According to HSE06+D3, ZrSeS (space group P3m1) has a calculated Eg of 1.05 eV. Experiment gives ZrSeS (alloy, P-3m1) a band gap of 1.32 eV (optical absorption).